S2SbScTe (Imm2, #44); PBE; theoretical density 3.690 g/cm³; mean nearest-neighbour (NN) spacing 2.648 angstrom; a-axis length 8.474 angstrom; b-axis lattice constant 9.628 angstrom; cell parameter along the c axis 7.909 angstrom; mean Sc-site bond distance (CN = 4) 2.633 angstrom
S2Se2TaW (P3m1, #156); PBE+D3(BJ); theoretical density 8.432 g/cm³; mean nearest-neighbour (NN) spacing 2.480 angstrom; a-axis length 3.288 angstrom; cell parameter along the c axis 12.34 angstrom; mean Ta-site bond distance (CN = 6) 2.516 angstrom
ω-Ta; LDA; theoretical density 17.05 g/cm³; mean nearest-neighbour (NN) spacing 2.678 angstrom; a-axis length 4.775 angstrom; cell parameter along the c axis 2.678 angstrom; average first-shell bond length around the Ta site 2.949 angstrom [experiment: Ta (Im-3m): density 16600 kg/m³ (at STP)]
Pd3Ru (Pm-3m); PBE; theoretical density 11.73 g/cm³; mean nearest-neighbour (NN) spacing 2.761 angstrom; a-axis length 3.904 angstrom; mean Ru-site bond distance (CN = 12) 2.761 angstrom
Ba3Fe2O6 (I4/mmm, #139); LDA; theoretical density 6.396 g/cm³; mean nearest-neighbour (NN) spacing 2.149 angstrom; a-axis length 3.886 angstrom; cell parameter along the c axis 21.30 angstrom; average first-shell bond length around the Ba site 2.744 angstrom
ordered CdS0.2Se0.4Te0.4 (R3m, #160); PBE; theoretical density 5.308 g/cm³; mean nearest-neighbour (NN) spacing 2.688 angstrom; a-axis length 4.465 angstrom; cell parameter along the c axis 54.74 angstrom; mean Cd-site bond distance (CN = 4) 2.739 angstrom
La2NiO6V (P4/mmm, #123); PBE; theoretical density 6.833 g/cm³; mean nearest-neighbour (NN) spacing 2.074 angstrom; a-axis length 3.846 angstrom; cell parameter along the c axis 7.941 angstrom; mean Ni-site bond distance (CN = 6) 1.956 angstrom
LaLuSe3 (C2/m, #12); r2SCAN; theoretical density 6.421 g/cm³; mean nearest-neighbour (NN) spacing 2.794 angstrom; a-axis length 18.83 angstrom; b-axis lattice constant 4.305 angstrom; cell parameter along the c axis 7.630 angstrom; conventional unit-cell parameter β 112.9 deg
In7Te10 (R32, #155); PBE; theoretical density 5.181 g/cm³; mean nearest-neighbour (NN) spacing 2.818 angstrom; a-axis length 15.44 angstrom; cell parameter along the c axis 19.36 angstrom; mean In-site bond distance (CN = 4) 2.859 angstrom [experiment: a = 14.873, c = 18.91 Å (diffraction)]
MnNbO6Ta (P42nm, #102); PBEsol; theoretical density 6.785 g/cm³; mean nearest-neighbour (NN) spacing 1.998 angstrom; a-axis length 4.747 angstrom; cell parameter along the c axis 9.228 angstrom; mean Mn-site bond distance (CN = 6) 2.119 angstrom
Al2CoCu (Fm-3m, #225); PBEsol; theoretical density 6.052 g/cm³; mean nearest-neighbour (NN) spacing 2.505 angstrom; a-axis length 5.786 angstrom; mean Cu-site bond distance (CN = 8) 2.505 angstrom
MoP2V (P3m1, #156); r2SCAN; theoretical density 6.250 g/cm³; mean nearest-neighbour (NN) spacing 2.405 angstrom; a-axis length 3.188 angstrom; cell parameter along the c axis 12.61 angstrom; mean P-site bond distance (CN = 6) 2.424 angstrom
GeI3Na (R3m, #160); r2SCAN; theoretical density 3.479 g/cm³; mean nearest-neighbour (NN) spacing 2.827 angstrom; a-axis length 8.338 angstrom; cell parameter along the c axis 11.33 angstrom; mean Na-site bond distance (CN = 12) 4.229 angstrom
α-Fe2O3, non-spin-polarized; r2SCAN; theoretical density 6.221 g/cm³ [experiment: Fe2O3 (R-3c): density 5.3 g/cm³ (native mineral)]
AuBiBr4 (Cmmm, #65); PBE+D3(BJ); theoretical density 6.127 g/cm³; mean nearest-neighbour (NN) spacing 2.816 angstrom; a-axis length 9.328 angstrom; b-axis lattice constant 10.18 angstrom; cell parameter along the c axis 4.142 angstrom; average first-shell bond length around the Br site 2.832 angstrom
MoOsTa2 (Fm-3m, #225), (001) biaxial strain, ε = +3%; PBE; theoretical density 15.69 g/cm³; mean nearest-neighbour (NN) spacing 2.815 angstrom; minimum distance from Mo to its nearest neighbors 2.815 angstrom; longest Mo bond length in the first coordination shell 2.815 angstrom; lattice strain Δd/d0 of the (001) planes -1.694 %
AgBiCuSn (P3m1, #156); PBE; theoretical density 8.964 g/cm³; mean nearest-neighbour (NN) spacing 2.743 angstrom; a-axis length 4.401 angstrom; cell parameter along the c axis 5.512 angstrom; mean Ag-site bond distance (CN = 8) 2.929 angstrom
BeO4Te (I-4, #82); r2SCAN; theoretical density 3.746 g/cm³; mean nearest-neighbour (NN) spacing 1.655 angstrom; a-axis length 4.911 angstrom; cell parameter along the c axis 7.373 angstrom; mean Te-site bond distance (CN = 4) 1.816 angstrom
rocksalt NZr (Fm-3m, #225), (001) biaxial strain, ε = +3%; PBEsol; theoretical density 7.050 g/cm³; mean nearest-neighbour (NN) spacing 2.253 angstrom; minimum distance from Zr to its nearest neighbors 2.253 angstrom; longest Zr bond length in the first coordination shell 2.346 angstrom; lattice strain Δd/d0 of the (001) planes -1.082 % [experiment: unstrained NZr (B1, Fm-3m): density 7.3 g/cm³ (X-ray)]
BaN2Ru (R3m, #160); rev-vdW-DF2; theoretical density 6.486 g/cm³; mean nearest-neighbour (NN) spacing 2.041 angstrom; a-axis length 3.444 angstrom; cell parameter along the c axis 19.92 angstrom; mean Ba-site bond distance (CN = 3) 2.478 angstrom
As (Cmce, #64); PBE+D3(BJ); theoretical density 5.726 g/cm³; mean nearest-neighbour (NN) spacing 2.489 angstrom; a-axis length 3.752 angstrom; b-axis lattice constant 10.82 angstrom; cell parameter along the c axis 4.280 angstrom; mean As-site bond distance (CN = 3) 2.505 angstrom [experiment: density 5.577 g/cm³ (arsenolamprite, X-ray density), a = 3.64, b = 11.09, c = 4.46 Å (orthorhombic black-phosphorus type, X-ray diffraction, on the paper's own axes)]
ordered Sn0.5Ge0.25Si0.25O2 (Pm, #6); r2SCAN; theoretical density 6.286 g/cm³; mean nearest-neighbour (NN) spacing 1.893 angstrom
ordered Sr0.5Ba0.5TiO3 (P4/mmm, #123); PBE; theoretical density 5.474 g/cm³; mean nearest-neighbour (NN) spacing 2.154 angstrom; a-axis length 5.636 angstrom; cell parameter along the c axis 3.979 angstrom; mean Ba-site bond distance (CN = 4) 2.818 angstrom
Ba3ZrHf2O9 (P4/mmm); LDA; theoretical density 7.899 g/cm³; mean nearest-neighbour (NN) spacing 2.231 angstrom; a-axis length 4.128 angstrom; cell parameter along the c axis 12.39 angstrom; mean Ba-site bond distance (CN = 12) 2.919 angstrom